Pb4S7O (P1); rev-vdW-DF2; calculated band gap: 0.00 eV
Pb4SSe2Te (C2/m); HSE06 hybrid DFT; enthalpy of formation: -0.54 eV per atom
CaGa2Si2 (P63/mmc); DFT-LDA (remark: doubtful); density of electronic states g(E) within roughly 0.2 eV on either side of the Fermi level: 0.402 states/eV per atom
Ca2AuBi (Immm); HISS; cell volume per atom: 27.6 Å³/atom
LaI3 (Cmcm); rVV10; cell volume per atom: 39.5 Å³/atom
LaRuAsO (P4/nmm); r2SCAN meta-GGA; cell volume per atom: 18.2 Å³/atom
Mg2RhAlIn2 (C2/m); DFT (PBEsol); speed of sound (shear waves, polycrystal): 2.364 km/s; Debye temperature from elastic constants: 293.7 K
BaCdO2 (P3121); r2SCAN meta-GGA; lowest ω_opt(Γ) (< 0 if imaginary): 24.99 cm-1; average electronic part of the relative permittivity: 4.090; long-wavelength refractive index n_∞ averaged over polarisation directions: 2.022; refractive index difference n_e − n_o: -0.006
AgPtCu (P4/nmm); r2SCAN-L; cell volume per atom: 15.0 Å³/atom
In5P2Sb3 (R3m); PET-MAD-S 1.6 (machine-learned potential); C44: 19.93 GPa; ν_VRH: 0.304; Vickers hardness (empirical model): 3.358 GPa; polycrystalline longitudinal sound velocity: 3.841 km/s; speed of sound (shear waves, polycrystal): 2.038 km/s; Debye temperature from elastic constants: 215.8 K
RuAl2 (I4/mmm); DFT (PBEsol); isotropic shear modulus μ (Hill approximation): 127.1 GPa; Young's modulus E in the Hill approximation: 308.2 GPa; C11: 306.3 GPa; C12: 120.7 GPa; C13: 118.1 GPa; C33: 285.0 GPa
A15 Ta3Sn, -0.5% uniaxial strain along [111]; r2SCAN-L; cell volume per atom: 18.7 Å³/atom; vs lab value: unstrained Ta3Sn (Pm-3n): volume = 18.36 Å³/atom (diffraction)
B2 YAl; LAK; density of electronic states g(E) within roughly 0.4 eV on either side of the Fermi level: 0.347 states/eV per atom
TiTaCo2Ge2 (P4mm); DFT (PBEsol) (remark: without LO-TO splitting); ω_max(Γ): 323 cm-1
RbCdPBr3Cl3 (P1); DFT (PBEsol); lowest ω_opt(Γ) (< 0 if imaginary): 21.94 cm-1; average electronic part of the relative permittivity: 3.396; long-wavelength refractive index n_∞ averaged over polarisation directions: 1.843
GaAl2PAs2 (P3m1), +1.2% biaxial strain in the (0001) plane; PET-OMat-S (machine-learned potential); cell volume per atom: 23.1 Å³/atom
Mg2ZnCd3Se2Te4 (C2); HSE06 hybrid DFT (remark: doubtful: it includes the strain energy of another functional's geometry); mixing energy relative to MgZn2SeTe2 and MgCd2SeTe2 in the Imm2 structure: 1.635 meV per atom
TaS (Cm); DFT (PBEsol); density of electronic states g(E) within roughly 0.2 eV on either side of the Fermi level: 0.180 states/eV per atom; avg. Fermi velocity v_F: 2.889 10⁵ m/s; direction-averaged Drude plasma frequency: 1.603 eV; direction-averaged ρλ: 71.59 10⁻¹⁶ Ω m²
Y2Ir2Cu (Immm); DFT (PBEsol); B_0: 137 GPa
Ba2HfTiRh2P4 (C222); r2SCAN meta-GGA; density of electronic states g(E) within roughly 0.4 eV on either side of the Fermi level: 0.410 states/eV per atom; frequency of the highest optical mode at Γ in the computed cell: 360.6 cm-1; mixing energy relative to BaTiRhP2 and BaHfRhP2 in the I-4m2 structure: 6.420 meV per atom
MoTiSi3C5 (P3m1); LAK; calculated band gap: 0.00 eV
Ca2Al2Se5 (P-3m1); PBEsol+D3(BJ); cell volume per atom: 24.4 Å³/atom
ZnZrO3 (zinc zirconate) (Pnma); HSE06 hybrid DFT; calculated band gap: 4.85 eV
Y2Si2O7 (yttrium pyrosilicate) (Fd-3m); r2SCAN+rVV10; enthalpy of formation: -3.44 eV per atom
MgZr3Ir2NiAl2 (Amm2); r2SCAN meta-GGA; density of electronic states g(E) within roughly 0.2 eV on either side of the Fermi level: 0.621 states/eV per atom
Ti2TaAl (Fm-3m); MS-B86bl; enthalpy of formation: -0.18 eV per atom
fluorite-type barium bromide; LAK; enthalpy of formation: -2.71 eV per atom; vs lab value: BaBr2 (Pnma): formation enthalpy = -180.4 kcal/mol (298 K)
WPt2Al (P4/mmm); PET-OMAD-S (machine-learned potential) (remark: without LO-TO splitting); ω_max(Γ): 321 cm-1
NaAlS2 (I-4m2); r2SCAN meta-GGA (remark: doubtful); average electron effective mass: 0.29 m_e
Fe2CoPt2Ni (P4mm); DFT (PBEsol); speed of sound (shear waves, polycrystal): 2.834 km/s; Debye temperature from elastic constants: 405.9 K
PtF2Br2 (Cmmm); rVV10; D_calc: 6.793 g/cm³; mean nearest-neighbor separation: 2.206 angstrom; unit-cell parameter a: 7.117 angstrom; unit-cell parameter b: 7.268 angstrom; lattice constant c: 3.713 angstrom; avg. 1NN shell distance (F site): 1.996 angstrom
YCuSnS3 (P21/m); Hartree-Fock; calculated band gap: 7.31 eV